r2SCAN meta-GGA predicts that Ru substituting for Fe in rhombohedral bismuth iron aluminum oxide (Bi₂FeAlO₆) (No. 146) (on 1 of 4 sublattice sites) (remark: not the ground state; doubtful: it includes the strain energy of another functional's geometry) has a substitutional energy of 2.69 eV.
vdW-DF-C09 predicts that trigonal SnSi₅C₆ (No. 157) has a calculated widest gap in the density of states around EF of 2.370 eV and a calculated energy separation between the highest filled and lowest empty states of 2.370 eV.
GGA-PBEsol predicts that orthorhombic intermetallic Ag₃In (No. 69) has a cell volume per atom of 17.7 A^3/atom. When Ag3In (Pm-3m) is measured, the volume is 17.79 Å³/atom (diffraction).
GGA-PBEsol gives the (11-20) surface of YLuSe2F2 (R-3m) (8.1 Å film) (remark: doubtful: it includes the strain energy of another functional's geometry) a γ_surf of 0.67 J/m².